DFT results

| compound | space group | system | theory | remark | result | measured |
|---|---|---|---|---|---|---|
| baghdadite (Ca<sub>3</sub>ZrSi<sub>2</sub>O<sub>9</sub>) | - | - | r²SCAN+rVV10 | - | cell parameter a 7.353 Å; lattice constant b 10.141 Å; length of lattice vector c 10.393 Å; angle β between lattice vectors a and c 91.05 deg | - |
| Magnéli phase tetravanadium heptoxide | - | - | revPBE+D3 | - | computed band gap E<sub>g</sub> 0.00 eV | band gap = 0.15 eV |
| B1 rubidium fluoride | - | - | PET-OMat, harmonic, on a structure that the potential relaxed and DFT didn't | without LO-TO splitting | highest-frequency Γ mode without LO–TO splitting 135 cm-1 | highest zone-centre phonon = 156 cm⁻¹ (far-infrared reflection) |
| chalcopyrite AgInS2 | I-42d | on the r2SCAN structure | mTASK | - | computed direct band gap 1.89 eV | band gap = 1.87 eV (chalcopyrite, direct) |